Calculated properties

When AuSbO4 (space group #15) is calculated with LDA, the bulk elastic modulus is 42 GPa. When Mg3Ta2O8 (space group R-3m) is calculated with BLYP (remark: doubtful), the hole effective mass (harmonic mean over directions) is 2.534 m_0. When PbCdSe2 (space group #166) is calculated with PET-MAD-S 1.6 (machine-learned potential), the bulk elastic modulus is 58 GPa. We ran RPA@r2SCAN on GaAl2P2As (space group #119) and found that its enthalpy of formation is -0.7 eV/atom. We ran r²SCAN on Ca2CdO3 (space group #71) and found that its maximum zone-centre vibrational frequency of the computational cell is 739.8 1/cm. We ran r²SCAN on ScSb2Se3SBr (space group #8) and found that its enthalpy of formation is -0.9 eV/atom. We ran LDA on SrAgO2 (space group #12) (ε = +2.4% along [001], all other strain components zero) and found that its energy relative to the unstrained structure is 3.118 meV/atom and its uniaxial stress (+ tensile, − compressive) is 3.066 GPa. When NaHfZrN3 (space group #12) is calculated with r²SCAN, the maximum zone-centre vibrational frequency of the computational cell is 678.8 1/cm and the formation energy referenced to the P-3m1 phases of NaHf2N3 and NaZr2N3 is 1.257 meV/atom. When Zr2Ti3VO2 (space group #44) (-2.4% [010] uniaxial strain) is calculated with r2SCAN+D3(BJ)+SOC, the mean density of states in a window of roughly ±0.2 eV centred on EF is 0.572 states/eV per atom, the energy relative to the unstrained structure is 6.607 meV/atom and the uniaxial stress (+ tensile, − compressive) is -6.163 GPa. We ran r²SCAN on Y6P3TeSe2 (space group #12) (remark: without LO-TO splitting) and found that its maximum zone-center phonon frequency (no LO-TO splitting) is 328 1/cm. When MoTiSiGe3 (space group #5) is calculated with GAM, the mean density of states in a window of roughly ±0.4 eV centred on EF is 0.479 states/eV per atom. We ran PBEsol on Al5As4Sb (space group R3m) and found that its hole effective mass (harmonic mean over directions) is 0.269 m_0, its Voigt–Reuss–Hill shear modulus is 36.71 GPa, its Hill-averaged Young's modulus is 93.18 GPa, its elastic stiffness c11 is 122.6 GPa and its elastic stiffness c12 is 42.21 GPa. When Pb2AlTaO6 (space group #25) is calculated with HISS, the theoretical direct gap Eg,dir is 3.306 eV and the hole effective mass (harmonic mean over directions) is 0.491 m_0. We ran SevenNet-0 (machine-learned potential) on ZrTi3Si2Ge2 (space group #6) and found that its Voigt–Reuss–Hill shear modulus is 50.63 GPa, its Hill-averaged Young's modulus is 133.1 GPa, its Poisson's ratio (Hill) is 0.315, its polycrystalline P-wave velocity is 5.804 km s⁻¹, its transverse elastic wave velocity in the polycrystal is 3.018 km s⁻¹ and its θD from the mean sound velocity is 396.6 K. We ran PET-MAD-S 1.6 (machine-learned potential) on KBaSb (space group #216) and found that its polycrystalline P-wave velocity is 3.126 km s⁻¹, its transverse elastic wave velocity in the polycrystal is 1.770 km s⁻¹ and its θD from the mean sound velocity is 162.9 K. When CaCu2As2 (space group P-3m1) is calculated with r²SCAN, the softest optical mode frequency at q = 0 (negative if unstable) is 56.59 1/cm. We ran TPSS on ScInAlN3 (space group #156) (-1.5% [1-100] uniaxial strain) and found that its energy relative to the unstrained structure is 2.703 meV/atom and its uniaxial stress (+ tensile, − compressive) is -5.041 GPa. When ZrTiN2 (space group R-3m) is calculated with PET-OMat-S (machine-learned potential), the volume is 11 Å³/atom. When InAl5As3P3 (space group #156) is calculated with SevenNet-l3i5 (machine-learned potential), the elastic stiffness c44 is 26.28 GPa, the Poisson's ratio (Hill) is 0.297, the Vickers hardness HV from an empirical formula is 4.797 GPa, the polycrystalline P-wave velocity is 5.667 km s⁻¹, the transverse elastic wave velocity in the polycrystal is 3.046 km s⁻¹ and the θD from the mean sound velocity is 356.4 K. We ran PBEsol on AgCuZnGeS4 (space group I-4) and found that its CBM effective mass is 0.09 m_0. When InAl4AsSb4 (space group #160) (-1.5% [11-20] uniaxial strain) is calculated with r²SCAN, the average transverse strain is 0.366 %. When TiSeTe (space group #186) is calculated with BEEF-vdW, the volume is 27 Å³/atom. When ZnHg3S4 (space group #160) is calculated with r²SCAN (remark: doubtful: the gap is so narrow that the bands may be inverted), the CBM effective mass is 0.03 m_0. When AgPtCu (space group #129) (keeping the CoPtCu lattice) is calculated with LDA, the mean density of states in a window of roughly ±0.2 eV centred on EF is 0.348 states/eV per atom. When La3YSc2Se3S3 (space group #8) (keeping the La3YLu2Se3S3 lattice) is calculated with PBEsol, the mean density of states in a window of roughly ±0.4 eV centred on EF is 0.508 states/eV per atom. When ZrB2 (P6/mmm) is measured, the volume is 10.18 Å³/atom (diffraction). When AlB2-type zirconium boride is calculated with HSE12s, the volume is 10 Å³/atom. When NbAs2 (space group C2/m) (-3% biaxial strain in the (100) plane) is calculated with HISS+SOC, the energy relative to the unstrained structure is 32.82 meV/atom and the mean in-plane normal stress in the tension-positive convention is -10.93 GPa. When Cu3Ni (space group P63/mmc) is calculated with MS-B86bl (remark: doubtful: it includes the strain energy of another functional's geometry), the enthalpy of formation is 0.0 eV/atom. We ran r²SCAN on Ga4P2AsSb (space group I-4) and found that its volume is 23 Å³/atom. As measured, unstrained SiC (3-layer polytype, F-43m) has a highest zone-centre phonon of 795 cm⁻¹ (Raman). When SiC (space group P42/mnm) (-3% uniaxial strain along [100]) is calculated with r²SCAN (remark: without LO-TO splitting), the maximum zone-center phonon frequency (no LO-TO splitting) is 942 1/cm. When Ti3Nb3W2Al4 (space group I4/mmm) is calculated with r2SCAN-L, the volume is 16 Å³/atom. When LiLaNBr (space group #160) is calculated with MGGAC, the theoretical direct gap Eg,dir is 2.833 eV.